Simulation summary

crystal	symmetry	case	measured	functional	cell volume per atom [A^3/atom]
CdZrF₆	Fm3̄m, no. 225	-	-	PET-MAD-S 1.6 (machine-learned potential)	18.9
RbAgH2I4	I222	-	-	HSE06 hybrid DFT	36.4
LaRu₂SiAs	I4mm, no. 107	external pressure of 4 GPa	-	DFT-LDA	17.0
Fr₂SbIBr₄	I4mm, no. 107	-	-	DFT (PBEsol)	42.8
AgPSe	Pnma	-	-	DFT (PBEsol)	22.0
KRbNa₂S₂	P4mm, no. 99	-	-	SOGGA11	31.3
FrAg₃S₂	P3̄m1, no. 164	-	-	SCAN+rVV10	30.2
MgHgS2	R-3m	+0.5% biaxial strain in the (0001) plane	-	DFT (PBEsol)	24.1
Zr₈HfTiGa₂	I4/mmm, no. 139	-	-	PET-OMAD-S (machine-learned potential)	20.5
ZrNiAuAl	P6̄m2, no. 187	-	-	r2SCAN meta-GGA	16.4
K2NiF4-type Ca2SiO4	I4/mmm	-	Ca2SiO4 (P21/c): volume = 12.32 Å³/atom (diffraction)	vdW-DF3-opt1	10.6
ordered AlP₀.₈As₀.₂	I4̄m2, no. 119	-	-	DFT (PBEsol)	20.9
La₂NiGaC	P4/mmm, no. 123	-	-	DFT (PBEsol)	20.6
TiSnTe₄	P3m1, no. 156	under biaxial strain of +1.5% in the (0001) plane	-	DFT-LDA	27.9
Zr₄O	Pm3̄m, no. 221	-	-	DFT-LDA	17.6
Ge₃Ga₃Sb₃Se₂S	P31m, no. 157	-	-	vdW-DF3-opt2	26.6